{"formula": "Mg3Sb2O8", "sg": "Cmce", "xc": "mBJ", "remark": "doubtful", "hole mass (harmonic mean over directions) [m_e]": 3.175}
{"formula": "tetragonal Na2NbO4Tl", "sg": "I-42m", "case": "(110)-plane biaxial strain: +1%", "xc": "LDA", "hole mass (harmonic mean over directions) [m_e]": 1.978, "energy relative to the unstrained cell [meV/atom]": 0.463, "mean in-plane stress, positive in tension [GPa]": 0.471}
{"formula": "K2MnS2", "sg": "Ibam", "case": "+1.5% uniaxial strain along [100]", "xc": "GGA-PBEsol", "hole mass (harmonic mean over directions) [m_e]": 0.936, "largest spin moment on one atom [μB]": 4.059, "energy relative to the unstrained cell [meV/atom]": 0.277, "uniaxial stress, positive in tension [GPa]": 0.335, "experiment": "unstrained K2MnS2 (orthorhombic K2MnS2 type, Ibam): ordered moment = 2.279 μB (single crystal, for Mn, 4 K, single-crystal neutron diffraction)"}
{"formula": "monoclinic Mg3N4W", "sg": "C2/m", "case": "(001)-plane biaxial strain: -0.5%", "xc": "GGA-PBEsol", "hole mass (harmonic mean over directions) [m_e]": 0.714, "energy relative to the unstrained cell [meV/atom]": 0.329, "mean in-plane stress, positive in tension [GPa]": -0.770}
{"formula": "trigonal CSi", "sg": "P3m1", "case": "+2% axial strain along [1-100] at fixed cross-section", "xc": "mBJ", "hole mass (harmonic mean over directions) [m_e]": 0.564, "median energy of the optical transitions [eV]": 8.288, "experiment": "unstrained CSi (4H, P63mc): hole mass = 1 m_e (density-of-states)"}
{"formula": "rhombohedral La2O6PdZn", "sg": "R-3", "xc": "GGA-PBEsol", "hole mass (harmonic mean over directions) [m_e]": 2.269}
{"formula": "monoclinic Al4GdO12Y3", "sg": "Pm", "xc": "r²SCAN", "remark": "doubtful", "hole mass (harmonic mean over directions) [m_e]": 1.077}
{"formula": "monoclinic C6H4Br2S", "sg": "P2_1/c", "case": "at a pressure of 1.5 GPa", "xc": "SG4", "hole mass (harmonic mean over directions) [m_e]": 1.983}
{"formula": "monoclinic AgAuCs2P2Rb2", "sg": "C2", "case": "under +3.6% shear between [010] and [100]", "xc": "TASK", "hole mass (harmonic mean over directions) [m_e]": 1.820}
{"formula": "rhombohedral Be2MgS5Zn2", "sg": "R3m", "case": "(10-10)-plane biaxial strain: -3%", "xc": "GGA-PBEsol", "hole mass (harmonic mean over directions) [m_e]": 0.517, "energy relative to the unstrained cell [meV/atom]": 15.88, "mean in-plane stress, positive in tension [GPa]": -4.752}
{"formula": "monoclinic C14H24Si2", "sg": "C2/m", "case": "at a pressure of 2 GPa", "xc": "rVV10", "remark": "doubtful", "hole mass (harmonic mean over directions) [m_e]": 2.192}
{"formula": "monoclinic C6H4BClF3NO2", "sg": "C2/c", "xc": "r2SCAN+D3(BJ)", "hole mass (harmonic mean over directions) [m_e]": 6.280}
{"formula": "monoclinic C6H6N2O4S", "sg": "Cc", "xc": "r2SCAN+D3(BJ)", "remark": "doubtful", "hole mass (harmonic mean over directions) [m_e]": 2.870}
{"formula": "C10H8BrAs3O2", "sg": "P21/m", "xc": "r2SCAN+rVV10", "hole mass (harmonic mean over directions) [m_e]": 1.365}
{"formula": "tetragonal CTe2", "sg": "P4_2/mnm", "case": "at a pressure of 2 GPa", "xc": "TASK", "remark": "doubtful", "hole mass (harmonic mean over directions) [m_e]": 0.378}
{"formula": "CClF3", "sg": "Cmc21", "case": "at 3 GPa", "xc": "MS0", "remark": "doubtful", "hole mass (harmonic mean over directions) [m_e]": 3.255}